Volume: theory against experiment

C4H9N7 (P21/m). Calculations give 8.68 Å³/atom with r2SCAN+rVV10, 8.809 Å³/atom with r2SCAN+D3(BJ), 9.16 Å³/atom with HSE06+D3(BJ) and 8.889 Å³/atom with rVV10. Experiment gives 9.42 Å³/atom (273 K, diffraction).

Rh2P (Fm-3m). Calculations give 14.03 Å³/atom with MACE-MPA-0 (machine-learned potential), 13.6 Å³/atom with DFT-LDA, 14.2 Å³/atom with DFT (PBE), 13.73 Å³/atom with DFT (PBEsol) and 14.01 Å³/atom with vdW-DF-cx. Experiment gives 13.85 Å³/atom (diffraction) and 13.90 Å³/atom (diffraction).

SrAg6O4 (Pnna). Calculations give 16.44 Å³/atom with r2SCAN meta-GGA. Measurements give 16.39 Å³/atom (diffraction).

SmRu3B2 (P6/mmm). Calculations give 13.25 Å³/atom with r2SCAN meta-GGA and 13.43 Å³/atom with DFT (PBE). In the lab it is 13.26 Å³/atom (diffraction).

MnV2TeO7 (P-1). Calculations give 12.96 Å³/atom with r2SCAN meta-GGA and 13.13 Å³/atom with r2SCAN+U. Experiment gives 13.02 Å³/atom (295 K, diffraction).

Dion–Jacobson layered perovskite RbCa2Nb3O10. Calculations give 15.01 Å³/atom with MACE-MPA-0 (machine-learned potential), 14.36 Å³/atom with r2SCAN meta-GGA, 14.33 Å³/atom with HSE06 hybrid DFT and 14.76 Å³/atom with DFT (PBE). Experiment gives 13.88 Å³/atom (298 K, diffraction).

C2H2N6O4 (P21/c). Calculations give 10.58 Å³/atom with r2SCAN+rVV10, 10.86 Å³/atom with r2SCAN+D4, 11.33 Å³/atom with HSE06+D3(BJ), 9.866 Å³/atom with DFT-LDA and 12.13 Å³/atom with BEEF-vdW. In the lab it is 11.47 Å³/atom (293 K, diffraction).

gamma-brass Au9In4. Calculations give 19.48 Å³/atom with PET-OMat-S (machine-learned potential), 18.39 Å³/atom with DFT (PBEsol), 18.9 Å³/atom with r2SCAN meta-GGA and 20.24 Å³/atom with BEEF-vdW. Experiment gives 18.34 Å³/atom (diffraction).

K2CuCl4·2H2O (P42/mnm). Calculations give 16.17 Å³/atom with r2SCAN+rVV10. Measurements give 17.06 Å³/atom (diffraction).

NaCdVO4 (Cmcm). Calculations give 13.36 Å³/atom with r2SCAN meta-GGA, 13.9 Å³/atom with DFT (PBE), 13.5 Å³/atom with the RPA on the volume (on PBEsol's orbitals) and 14.11 Å³/atom with PBE+U. Measurements give 13.19 Å³/atom (diffraction).

CsAgF3 (I4/mcm). Calculations give 18.95 Å³/atom with DFT (PBE), 17.26 Å³/atom with WC, 17.21 Å³/atom with DFT (PBEsol), 16.33 Å³/atom with DFT-LDA and 17.55 Å³/atom with r2SCAN meta-GGA. Experiment gives 17.94 Å³/atom (diffraction).

ε-GaSe. Calculations give 28.78 Å³/atom with DFT (PBE), 27.42 Å³/atom with HSE06 hybrid DFT, 23.5 Å³/atom with DFT-LDA, 24.75 Å³/atom with vdW-DF3-opt2 and 25.7 Å³/atom with r2SCAN meta-GGA. Measurements give 24.14 Å³/atom (diffraction).

C21H21NO (P1). Calculations give 8.82 Å³/atom with r2SCAN+rVV10. In the lab it is 9.64 Å³/atom (293 K, diffraction).

monoclinic FeNbO4 (P2/c). Calculations give 10.82 Å³/atom with HSE06 hybrid DFT, 10.8 Å³/atom with DFT (PBEsol), 10.9 Å³/atom with r2SCAN meta-GGA, 10.79 Å³/atom with r2SCAN+rVV10 and 11.15 Å³/atom with DFT (PBE). Measurements give 10.82 Å³/atom (diffraction).

RbAg5Se3 (P4/nbm). Calculations give 22.92 Å³/atom with r2SCAN meta-GGA, 22.24 Å³/atom with r2SCAN+rVV10 and 22.97 Å³/atom with r2SCANh. Measurements give 22.83 Å³/atom (diffraction).

SrAg2MnV2O8 (C2/c). Calculations give 13.72 Å³/atom with HSE06 hybrid DFT and 13.48 Å³/atom with r2SCAN+U. In the lab it is 13.45 Å³/atom (diffraction).